Formula  Space group  System  Method  Remark  Result  experimental value
O3-LiMoO2  -  -  PET-OMAD-S (machine-learned potential)  -  cell volume per atom 8.8 A^3/atom  -
LaSc2AlO6  R32  -  DFT-PBE  -  E_f -3.20 eV atom⁻¹  -
Hf2ZrNbO8  Amm2  ε_biax = -0.5% in the (010) plane  DFT-PBEsol  -  energy relative to the unstrained structure 0.642 meV atom⁻¹; average in-plane normal stress (+ tensile, − compressive) -1.579 GPa  -
Bi2ScAlO6  P4/mmm  -  DFT-PBE  -  CBM effective mass 0.17 m0  -
Fe3Pd  P-3m1  -  PET-OMat-S (machine-learned potential)  without LO-TO splitting  highest phonon wavenumber at q = 0 (without LO–TO splitting) 271 cm⁻¹  -
TiSi3C3Sn  P3m1  -  DFT-PBE  -  D(E) averaged from about 0.2 eV below to about 0.2 eV above EF 0.309 states/eV per atom; spin polarisation of the electronic states near the Fermi level 21.42 %; largest on-site spin moment 0.085 Bohr magnetons  -
wurtzite BeS  -  -  DFT-PBE  -  K0 93 GPa  BeS (F-43m): bulk modulus = 105 GPa
SnSi2O6  C222  external pressure of 5 GPa  DFT (r2SCAN)  doubtful  hole effective mass (harmonic mean over directions) 1.706 m0  -
TaO2  Fm-3m  external pressure of 6 GPa  DFT-PBE  -  cell volume per atom 10.2 A^3/atom  TaO2 (I41/a) at ambient pressure: volume = 11.31 Å³/atom (diffraction)
MgHg3Zn4S8  Pm  -  DFT-PBEsol  -  shortest bond length from Zn to its first coordination sphere 2.307 Å; longest Zn bond length in the first coordination shell 2.393 Å  -
Sr3FeWO7  I4mm  -  SevenNet-l3i5 (machine-learned potential)  -  Hill shear modulus 55.81 GPa; E_Hill 143.5 GPa; elastic stiffness coefficient c11 222.3 GPa; elastic stiffness coefficient c12 70.64 GPa; elastic stiffness coefficient c13 73.91 GPa; elastic stiffness coefficient c33 143.6 GPa  -
BaTe2  I4/mcm  ε_biax = +2% in the (001) plane  DFT (r2SCAN)  without LO-TO splitting  highest phonon wavenumber at q = 0 (without LO–TO splitting) 176 cm⁻¹  -
Sn8Se7Te  C2/m  -  DFT (r2SCAN)  -  E_f -0.38 eV atom⁻¹  -
HfCo6Ge3Si3  P-6m2  -  PET-OMat-S (machine-learned potential)  -  E_f -0.47 eV atom⁻¹  -
ordered Hf0.5Zr0.5O2  Cmmm  ε_biax = -1% in the (001) plane  DFT-PBEsol  -  energy relative to the unstrained structure 3.085 meV atom⁻¹; average in-plane normal stress (+ tensile, − compressive) -3.698 GPa  -
ordered Ta0.5Nb0.5P  Imm2  -  SevenNet-l3i5+D3(BJ) (machine-learned potential)  -  K0 198 GPa  -